Computed values

Calculations on CGeSi3Sn5 (No. 8) with HSE12 yield a mean atomic volume of 24.6 Å³ per atom.

With r²SCAN, we obtain for MoNb2Ta (No. 225) a mean atomic volume of 17.3 Å³ per atom.

With r²SCAN, we obtain for AgAuCl6 (No. 148) a mean atomic volume of 24.3 Å³ per atom.

With GGA-PBEsol, we obtain for RbPbSbCl6 (P312) (at 1.5 GPa) a mean atomic volume of 31.4 Å³ per atom.

Calculations on scandium(III) selenide (No. 71) with r²SCAN yield a mean atomic volume of 24.5 Å³ per atom.

With GGA-PBEsol, we obtain for barium metaniobate (No. 12) a mean atomic volume of 15.5 Å³ per atom. Experiment gives BaNb2O6 (P21/c) a volume of 13.86 Å³/atom (diffraction).

With GGA-PBEsol, we obtain for Ge2SiSn (No. 25) a mean atomic volume of 24.8 Å³ per atom.

With PET-OMat-S (machine-learned potential), we obtain for CoFeSi2 (No. 12) a mean atomic volume of 10.6 Å³ per atom.

With PET-OMAD-S (machine-learned potential), we obtain for NaCl-type lithium hydride a mean atomic volume of 7.8 Å³ per atom. When LiH (Fm-3m) is measured, the volume is 8.45 Å³/atom (diffraction).

Calculations on Nb2P4TiW (No. 25) with optB86b-vdW yield a mean atomic volume of 15.3 Å³ per atom.

Calculations on TaRu5Si4 (P4/mmm) with GGA-PBEsol yield a mean atomic volume of 12.9 Å³ per atom.

With r²SCAN+rVV10, we obtain for CsO6TaTe (No. 149) a mean atomic volume of 17.9 Å³ per atom.

Calculations on FeB-type TiSi (Pnma) with r²SCAN+D3(BJ) yield a mean atomic volume of 14.5 Å³ per atom.

With r²SCAN, we obtain for V2Zn2C (R-3m) a mean atomic volume of 12.4 Å³ per atom.

With SevenNet-l3i5 (machine-learned potential), we obtain for SrSnP2O8 (C2/m) a mean atomic volume of 13.9 Å³ per atom. As measured, SrSnP2O8 (C2/c) has a volume of 13.23 Å³/atom (293 K, diffraction).

Calculations on Cs2FI3V (No. 71) (+1% axial strain in the [010] direction) with HSE yield a mean atomic volume of 37.8 Å³ per atom.

With GGA-PBEsol, we obtain for CdMgSe2 (No. 26) a mean atomic volume of 27.1 Å³ per atom.

Calculations on Cl2Cs2HfI4 (No. 12) with MS0 yield a mean atomic volume of 42.1 Å³ per atom.

With SCAN, we obtain for Ag2InZr (No. 99) a mean atomic volume of 19.4 Å³ per atom.

Calculations on Hg2MgSeTe2 (No. 8) with r²SCAN+rVV10 yield a mean atomic volume of 32.1 Å³ per atom.

Calculations on diiron silicide (No. 164) (biaxially strained by +1% in the (0001) plane) with TM yield a mean atomic volume of 10.6 Å³ per atom.

With r²SCAN, we obtain for BaMg2As2 (I4/mmm) a mean atomic volume of 25.8 Å³ per atom.

Calculations on GeLi2MgTe4 (No. 82) with GGA-PBEsol yield a mean atomic volume of 30.7 Å³ per atom.

With PET-OMAD-S (machine-learned potential), we obtain for Cd3S4Sn (No. 123) a mean atomic volume of 20.6 Å³ per atom.